First-principles data

crystal & space group & theory & volume [Å³/atom] & observed \\
\hline
orthorhombic cesium manganese telluride Cs2MnTe2 & Ibam & r2SCAN+rVV10 & 42.8 & volume 43.20 Å³/atom (diffraction) \\
24R-SiC & R3m & r2SCAN & 10.3 & volume 10.37 Å³/atom (24-layer polytype, diffraction) \\
Ti3GeO8 & C222 & r2SCAN & 11.2 & - \\
BaSr2SnO5 & Immm & r2SCAN & 16.1 & - \\
monoclinic barium copper oxide Ba2Cu2O3 & C2/m & r2SCAN & 21.1 & - \\
orthorhombic K2SiP2 & Ibam & r2SCAN+rVV10 & 26.6 & - \\
trigonal lithium zirconium selenide LiZrSe2 & P-3m1 & r2SCAN & 20.2 & - \\
triclinic cadmium aluminum chloride CdAlCl4 & P-1 & r2SCAN+rVV10 & 26.7 & - \\
Al2SeO6 & Pnnm & r2SCAN & 9.4 & - \\
cubic barium indium osmium oxide Ba2InOsO6 & Fm-3m & r2SCAN & 14.0 & - \\
stannite-type Cu2ZnSiS4 & - & r2SCAN & 17.9 & Cu2ZnSiS4 (Pmn21): volume 18.26 Å³/atom (296 K, diffraction) \\
La3BiO7 & Cmcm & r2SCAN & 15.7 & - \\
rhombohedral zinc aluminum chromium oxide Zn2Al3CrO8 & R-3m & r2SCAN+U & 9.7 & - \\
orthorhombic Bi2ZnB2O7 & Pba2 & r2SCAN & 12.2 & volume 12.13 Å³/atom (293 K, diffraction) \\
orthorhombic barium cadmium arsenide Ba2CdAs2 & Cmc2_1 & r2SCAN+rVV10 & 32.2 & volume 32.18 Å³/atom (150 K, diffraction) \\
schiavinatoite (NbBO4) & - & r2SCAN & 8.9 & volume 8.81 Å³/atom (diffraction) \\
monoclinic Na3P3O6N3H3·H2O & C2 & r2SCAN & 10.6 & - \\
orthorhombic cesium sodium tin oxide CsNaSnO3 & Cmcm & r2SCAN & 17.2 & - \\
orthorhombic lithium gallium fluoride Li3GaF6 & Pna2_1 & r2SCAN & 9.8 & Li3GaF6 (C2/c): volume 10.22 Å³/atom (293 K, diffraction) \\
As2TeSe2 & R3m & r2SCAN+rVV10 & 24.7 & - \\
orthorhombic La3SiN4F & Pnma & r2SCAN & 14.7 & - \\
trigonal Th2N2S & P-3m1 & r2SCAN & 19.4 & - \\
orthorhombic Ca4N2S & Cmcm & r2SCAN & 18.9 & - \\
orthorhombic ordered Ga0.2Al0.8P & Imm2 & r2SCAN & 20.5 & - \\
tetragonal Ca2FeO3Cl & P4/nmm & r2SCAN+U & 14.4 & volume 14.44 Å³/atom (diffraction) \\
tetragonal ThP2S6 & P4_2/m & r2SCAN+rVV10 & 26.2 & - \\
orthorhombic Ba2Y3Si2O8F5 & Pba2 & r2SCAN & 14.3 & volume 14.42 Å³/atom (293 K, diffraction) \\
SrCrO4 & P21/c & r2SCAN & 14.3 & volume 14.26 Å³/atom (diffraction) \\
Ga2Al2Sb2O9 & Pbam & r2SCAN & 12.1 & - \\
Ba6TeSe3S2 & C2/m & r2SCAN+rVV10 & 36.1 & - \\
cubic calcium lead fluoride CaPbF6 & Fm-3m & r2SCAN & 20.0 & - \\
CaSeO4 & Cmce & r2SCAN & 13.8 & - \\